RuNiAl₂ (P4/mmm), Co_Ru defect, 1/8 substitution by PBE → DOS within ~0.4 eV of E_F 0.356 states/eV per atom
Ti12AlIn3N4 (Im-3m) by MACE-MPA-0 (machine-learned potential) → B_0 128 GPa
ordered Si₀.₅Ge₀.₂₅Sn₀.₂₅ (P3m1), neutral Sn_Ge defect, relative to the pure elements, supercell of 36 atoms by r2SCAN → ΔE_f 0.1 eV
SiC (Cm) by PBEsol → a-axis lattice constant 16.16 Å, lattice constant b 3.085 Å, c 5.430 Å
HfTiZr₂O₈ (Fmm2), H_O defect (4-fold site), 1/16 substitution by r2SCAN → a-axis lattice constant 7.353 Å, lattice constant b 6.905 Å, c 10.38 Å, average distance from the dopant site to its nearest neighbor 1.901 Å, relative change in volume per atom -0.316 %
CoNi₃Si₈ (Cmmm), Cu_Ni defect (site 1 of 2), 1/6 substitution by r2SCAN → ΔE_sub 2.1 eV
BN (P-6m2), ultrathin sheet, 2-layer stack by HSE06@PBE → calculated direct band gap 5.948 eV; vs observed: BN (hexagonal (h-BN), P63/mmc): smallest direct gap 6.45 eV (film, doped, 300 K, photocurrent excitation spectroscopy)
ordered Ge₀.₅Sn₂.₅N₄ (Pm) by HSE06@PBE → calculated band gap 1.4 eV
ScZnInO4 (R3m), (11-20) surface, 6.9 Å film by PBEsol (remark: doubtful: it includes the strain energy of another functional's geometry) → specific surface energy 1.2 J/m²
YNbO₄ (P2₁), (100) face, 5.1 Å slab by HSE06@PBE → calculated band gap 4.5 eV; vs observed: bulk YNbO4 (monoclinic fergusonite, C2/c): band gap 4.55 eV (powder, UV-vis diffuse reflectance)
PtAu (P4/mmm) by SevenNet-0 (machine-learned potential) → mean atomic volume 17 A^3/atom
IrCo₂Ni (Pmmm), (110) face, 6.3 Å slab by PBE (remark: not the ground state) → DOS within ~0.2 eV of E_F 1.443 states/eV per atom, spin polarisation near the Fermi level -30.38 %, maximum spin magnetic moment on a single atom 1.817 μB
ordered MgS₀.₂₅Se₀.₇₅ (R3m), neutral V_Mg defect (site 2 of 4), cell size N_atoms = 32 by mBJ → net magnetic moment of the simulation cell (spin only) 2 μB, maximum spin magnetic moment on a single atom 0.448 μB
MoAl₁₂ (Im-3), (001) face, 11.3 Å slab by PBE → DOS within ~0.2 eV of E_F 0.447 states/eV per atom
Te (C2) by MACE-MPA-0+D3(BJ) (machine-learned potential) (remark: doubtful: it relaxed to a cell whose proportions differ from the given one's by over 8%) → mean atomic volume 31 A^3/atom; vs observed: Te (P3221): volume 33.77 Å³/atom (diffraction)
Hf₃CN₂ (I4/mmm) by PET-OMAD-S (machine-learned potential) → elastic stiffness constant C44 134.6 GPa